Calculated properties

[HSE06 hybrid DFT] CoP₄O₁₂ [P2₁]: calculated least direct gap = 1.40 eV
[HSE06 hybrid DFT] NiSb2O6 [P321]: calculated least direct gap = 1.80 eV, calculated band gap with spin-orbit coupling = 1.80 eV; vs lab value: NiSb2O6 (tetragonal trirutile, P42/mnm): band gap 3.2 eV (powder, nanostructure, UV-vis absorption)